How well do first-principles methods describe LiAu3Sn4 (P63mc)?

### Volume
| source | value | notes |
|---|---|---|
| r²SCAN | 22.92 Å³/atom | calculated |
| GGA-PBE | 23.82 Å³/atom | calculated |
| expt. | 22.36 Å³/atom | diffraction |